DFT results

compound	symmetry	case	observed	theory	remark	total magnetic moment per atom [Bohr magnetons per atom]
intermetallic Ni3Ga	Pm-3m	-	Ni3Ga (Pm-3m): saturation moment per atom = 0.029 μB (doped with 0.1 at.% Fe; printed per Fe atom, magnetization)	PW91	-	0.20
intermetallic FePtPdNi	Cmmm	(001) plane strained biaxially by +0.75%	-	DFT (PBE)	-	1.06
intermetallic PdNi	R-3m	(0001) plane strained biaxially by +2%	-	DFT (PBEsol)	-	0.54
La2CoVS6 (lanthanum cobalt vanadium sulfide)	P4/mmm	-	-	DFT (PBEsol)	doubtful	0.16
FePtP (iron platinum phosphide)	P-62m	-	-	DFT (PBE)	-	0.82
LiAg3Ir2O6	C2/m	-2% uniaxial strain along [010]	-	DFT (PBE)	-	0.17
K3VGe2O7	P63/mmc	-	-	DFT (r2SCAN)	-	0.15
LaNdO3	P3m1	+1.6% biaxial strain in the (0001) plane	-	DFT (LDA)	-	0.60
intermetallic MnFePtNi9	Amm2	-	-	DFT (PBE)	-	1.00
B20 MnSi	-	-1.6% strain applied along the [111] axis	unstrained MnSi (cubic B20, P213): saturation moment per atom = 0.2 μB (single crystal, SQUID magnetometry)	DFT (LDA)	doubtful	0.26
MnPtAgSn	F-43m	-	-	DFT (LDA)	-	0.96
intermetallic Fe2Ni5	C2/m	-	-	DFT (PBEsol)	-	1.17
Fe2AlB2	Cmmm	-	net moment = 0.48 μB/atom (at 2 K, by magnetometry, on a single crystal)	DFT (LDA)	-	0.49
MnZn3	P4/mmm	+1.5% biaxial strain in the (100) plane	-	DFT (PBE)	-	0.00
MnCl3 (manganese chloride)	R3	-	-	DFT (LDA)	-	0.25
HfRuTi2O8 (hafnium ruthenium titanium oxide)	P2	in the HfZrTi2O8 lattice	-	DFT (PBEsol)	-	0.17
intermetallic ScMnCo	Imma	+2.25% shear, axes [010] and [001]	-	DFT (PBEsol)	not the ground state	0.39
Fe3AlH	Pm-3m	-2.4% uniaxial strain along [110], other dimensions held	-	DFT (PBEsol)	-	1.22
intermetallic TaFe2	Fd-3m	in the ZrFe2 lattice	-	DFT (r2SCAN)	-	1.52
MnFeNi2	I-4m2	+3.6% biaxial strain in the (001) plane, other dimensions held	-	DFT (r2SCAN)	not the ground state	1.98
PbVO2Se	P4/mmm	in the PbZrO2Se lattice	-	DFT (PBE)	-	0.20
MnO2 (manganese oxide)	Pnnm	-	-	LDA+U	not the ground state	1.00
CsFeNb2O7 (cesium iron niobium oxide)	Pmc21	-	-	PBE+U	-	0.00
PbMn3O7	P21/m	-	-	DFT (r2SCAN)	-	0.82